First-principles data

DFT-r2SCAN run on potassium isocyanate (Ima2) finished: volume = 15.9 Å³/atom
DFT-r2SCAN run on ScFe6Pt6 (C2/m) finished: volume = 14.4 Å³/atom
DFT-PBE run on MnSbS2Br (C2/m) finished: volume = 23.5 Å³/atom; vs experimental value: volume = 23.38 Å³/atom (diffraction)
DFT-r2SCAN run on aluminium orthoborate (P2_1/c) finished: volume = 9.3 Å³/atom; vs experimental value: AlBO3 (R-3c): volume = 7.91 Å³/atom (diffraction)